(NH4)2FeCl5·H2O (Pnma): theory against experiment

Density. Calculations give 2.1 g/cm³ with r2SCAN+U+rVV10. Experiment gives 1.99 g/cm³ (orthorhombic).

Volume. Calculations give 11.95 Å³/atom with r2SCAN+U+rVV10. Experiment gives 12.57 Å³/atom (diffraction).